formula  symmetry  system  method  remark  average volume per atom [Å3/atom]  observed
tetragonal B₂CPt₂Y  I4/mmm  -1% uniaxial strain along [001]  GGA-PBEsol  -  12.6  -
Bi2S3  P21/c  -  PET-MAD-S 1.6+D3(BJ) (machine-learned potential)  -  25.7  Bi2S3 (Pnma): volume = 24.91 Å³/atom (diffraction)
CoPtCu5  R3m  -  MACE-MPA-0 (machine-learned potential)  -  12.6  -
monoclinic C₁₈H₁₀I₂N₂  P2₁/c  -  r2SCAN+D3(BJ)  -  11.3  -
tetragonal intermetallic Hf₃FeIr₂  P4/mmm  -  GGA-PBEsol  -  16.4  -
V2Mn3Al  P4/mmm  -  r2SCAN meta-GGA  doubtful  13.8  -
rhombohedral PbIrF₆ (lead iridium fluoride)  R-3  -  r2SCAN meta-GGA  -  15.6  -
hexagonal Al₄C₄Si  P6₃mc  -1% biaxial strain in the (0001) plane  GGA-PBEsol  -  11.1  unstrained Al4C4Si (P63mc): volume = 11.20 Å³/atom (298 K, diffraction)
rhombohedral K₅CuSb₂ (potassium copper antimonide)  R-3m  -  GGA-PBEsol  -  34.7  -
tetragonal intermetallic Sc₂OsCu  P4/mmm  -  HSEsol  -  16.7  -
trigonal Na₂BePbP₂ (sodium beryllium lead phosphide)  P3m1  -  r2SCAN+D3(BJ)  -  21.3  -
rhombohedral intermetallic ZrTiV₃Pt  R3m  -  HSE03  -  15.6  -
hexagonal intermetallic Co₁₀CuPd  P-6m2  -  GGA-PBEsol  -  10.9  -
tetragonal intermetallic Mn₂Fe₂PtNi₃  I4mm  -  r2SCAN meta-GGA  doubtful: it relaxed to a cell whose proportions differ from the given one's by over 8%  12.5  -
trigonal AlIn₅As₆ (aluminum indium arsenide)  P31m  -  GGA-PBEsol  -  27.2  -
monoclinic Cu₂GeHgSe₃Te  Cm  +2.4% uniaxial strain along [010]  PET-MAD-S 1.6 (machine-learned potential)  -  24.8  -
rhombohedral intermetallic MoW₆Al  R-3m  -  HSE06 hybrid DFT  -  15.6  -
trigonal intermetallic NiAl₅  P-3m1  -  GGA-PBEsol  -  14.8  -
trigonal Ge₅SiSn₆  P3m1  -  GFN1-xTB (tight binding)  -  28.4  -
trigonal Zr₆C (zirconium carbide)  P-31m  -  HISS  -  21.3  -
Cd2Zn3Se5  I-4m2  -  r2SCAN meta-GGA  -  25.0  -
cubic Co₄Fe₄Ga₄NbTa₃  P-43m  +1.5% biaxial strain in the (111) plane  PET-OMat-S (machine-learned potential)  -  13.3  -
Ni2Cu4Al9  P-3m1  at 20 GPa  PET-OMat-S (machine-learned potential)  -  12.7  -
orthorhombic Al₆PSb₅  Pmmm  at 1.5 GPa  PET-OMat-S (machine-learned potential)  -  20.8  -
triclinic As₂BrClSr₄  P-1  at 6 GPa  r2SCAN meta-GGA  -  27.9  -
C4H8N2O2S  P-1  -  HSE06+D3  -  9.5  volume = 9.64 Å³/atom (173 K, diffraction)
tetragonal intermetallic Nb₂CrMo  P4/mmm  -  MACE-MPA-0 (machine-learned potential)  -  16.1  -
monoclinic intermetallic Ti₃CoBi  P2₁/m  -  SG4  -  17.4  -
tetragonal BeCdGe₂P₄  I-4  -  TM  -  19.5  -
triclinic Mg₆FeCoC₈ (magnesium iron cobalt carbide)  P-1  -  r2SCAN meta-GGA  -  11.6  -
Hf2ZrSe4Te2  Cm  at 8 GPa  r2SCAN+D3(BJ)  -  23.1  -
Ti3Si5Ge  C2  -0.75% uniaxial strain along [100]  HSE06 hybrid DFT  -  14.1  -